orthorhombic SrPbO3 [Pnma] was studied in HSE06 hybrid DFT, where its computed minimum direct energy gap equals 1.38 eV and its bandgap calculated with spin–orbit coupling (SOC) equals 1.36 eV. In experiments on it, the band gap is 1.76 eV (optical).
Ca2CuZnSn2 [P3m1] was studied in r2SCAN meta-GGA, where its bulk modulus B equals 51 GPa.